Calculated properties

Compound & Symmetry & System & Method & Remark & Result & expt. \\
\hline
Mo3W2 & C2/m & - & DFT-r2SCAN & - & density 13.77 g/cm³; mean distance to the nearest neighbour 2.736 Å; lattice constant a 13.03 Å; lattice constant b 4.478 Å; lattice constant c 2.737 Å; β of the conventional cell 98.06 ° & - \\
V2ZrHfSe8 & P2/m & P = 2 GPa & rev-vdW-DF2 & - & calculated band gap 0.0 eV & - \\
NaK7O4 & Imm2 & - & DFT-PBEsol & - & volume 24 Å³/atom & - \\
AlScCs2C4O12 & P-1 & - & DFT-PBEsol & - & volume 14 Å³/atom & - \\
Pd2TiHfGe4 & P4mm & in the HfTiNi2Ge4 lattice & MACE-MPA-0 (machine-learned potential) & - & shear modulus (Hill average) 73.40 GPa; Young's modulus (Hill average) 194.9 GPa; elastic constant C11 255.1 GPa; elastic constant C12 184.2 GPa; elastic constant C13 143.0 GPa; elastic constant C33 249.0 GPa & - \\
WTl6O12 & R-3 & shear strain of +6.75% between the [11-20] and [0001] directions & PET-OMat-S (machine-learned potential) & - & energy relative to the unstrained cell 8.218 meV/atom; shear stress 2.745 GPa & - \\
pyrite-type GeN2 & Pa-3 & +0.5% biaxial strain in the (001) plane & G0W0+BSE & - & binding energy of the lowest direct exciton 0.282 eV; refractive index at 589 nm with excitons 2.633 & - \\
AlRuZr4C2 & P-6m2 & P = 4 GPa & DFT-r2SCAN & - & volume 16 Å³/atom & - \\
HfZrN2 & P3m1 & - & PET-OMat-S (machine-learned potential) & - & elastic constant C44 164.2 GPa; Poisson's ratio (Hill average) 0.268; longitudinal speed of sound in a polycrystal 6.362 km/s; transverse speed of sound in a polycrystal 3.582 km/s; elastic Debye temperature 519.6 K & - \\
SnAlTi4 & P-6m2 & - & DFT (LDA) & - & density of states within about 0.2 eV of the Fermi level 1.034 states/eV per atom & - \\
PbPt5P & P4/mmm & - & SG4 & - & volume 16 Å³/atom & - \\
Mg2Cd3STe4 & Cm & - & DFT-HSE06 & - & calculated band gap 2.0 eV & - \\
Nb2GaAlO8 & Cm & ε_[001] = +1%, uniaxial & DFT-r2SCAN & - & calculated band gap 3.9 eV & - \\
GaSc2Sb & Cmcm & ε_[001] = -3.6%, uniaxial & DFT-PBEsol & - & density of states within about 0.2 eV of the Fermi level 0.534 states/eV per atom; energy relative to the unstrained cell 7.217 meV/atom; uniaxial stress, positive in tension -2.818 GPa & - \\
TlK2PO4 & Imm2 & - & QSGW & - & calculated band gap 7.1 eV & - \\
CsHI2 & I4/mcm & ε_[100] = -1.5%, uniaxial & HSE06+BSE & - & binding energy of the lowest direct exciton 0.918 eV; energy of the lowest bright exciton 3.910 eV; refractive index at 589 nm with excitons 2.075 & - \\
AlInCu2S2Se2 & P1 & - & DFT-PBEsol & - & formation energy -0.6 eV/atom & - \\
TiHfPb2O6 & P4/mmm & - & GW (G0W0@HSE06) & - & calculated smallest direct gap 3.473 eV; median energy of the optical transitions 7.908 eV & - \\
BiSeBr & P2_1/m & - & PET-MAD-S 1.6+D3(BJ) (machine-learned potential) & - & volume 32 Å³/atom & - \\
CuPt4Ni3 & I4/mmm & - & AM05 & - & magnetic moment 0.4 μB/atom & - \\
AlRuCrHf & F-43m & - & WC & doubtful: the k-mesh, or the interpolation on it, may be too coarse & magnetic moment 0.7 μB/atom & - \\
InSe & I4/mmm & +1% biaxial strain in the (001) plane, other dimensions held & DFT-r2SCAN & - & density of states within about 0.2 eV of the Fermi level 0.044 states/eV per atom; energy relative to the unstrained cell 1.701 meV/atom; mean in-plane stress, positive in tension 1.183 GPa & - \\
TiCaH4 & R-3m & in the SrTiH4 lattice & DFT-HSE06 & - & elastic constant C33 125.6 GPa; elastic constant C44 51.55 GPa; Poisson's ratio (Hill average) 0.145; longitudinal speed of sound in a polycrystal 6.868 km/s; transverse speed of sound in a polycrystal 4.426 km/s; elastic Debye temperature 659.6 K & - \\
AlCuNi & Imma & - & HSEsol & doubtful: the k-mesh, or the interpolation on it, may be too coarse & density of states within about 0.2 eV of the Fermi level 0.374 states/eV per atom & - \\
InCoRhTi & I-4m2 & - & DFT-r2SCAN & - & magnetic moment 0.0 μB/atom & - \\
SiC & P-4m2 & ε_biax = -0.5% in the (001) plane & DFT-PBEsol & - & volume 10 Å³/atom & unstrained SiC (24-layer polytype, R3m): volume = 10.37 Å³/atom (diffraction) \\
HgPb3SSe3 & Cm & - & DFT-PBEsol & without LO-TO splitting & highest zone-center phonon 237 cm-1 & - \\
NiPtTi2Si2 & R3m & ε_[11-20] = -1.2%, uniaxial & DFT-r2SCAN & - & median energy of the optical transitions 2.978 eV; energy relative to the unstrained cell 1.661 meV/atom; uniaxial stress, positive in tension -2.659 GPa & - \\
Ba5Hf4O13 & I4/mmm & -2% uniaxial strain along [001] & CHGNet 0.3.0 (machine-learned potential) & - & volume 15 Å³/atom & - \\
ZnPbSe2 & P4/mmm & - & DFT-PBEsol & - & volume 24 Å³/atom & - \\
Na2SeS & P6_3mc & ε_biax = +0.8% in the (10-10) plane & DFT-HSE06 & - & electron effective mass 0.42 m_e & - \\
ZrTiIr4Cu2 & P4/mmm & +2% biaxial strain in the (100) plane & SOGGA11 & - & density of states within about 0.4 eV of the Fermi level 0.741 states/eV per atom & - \\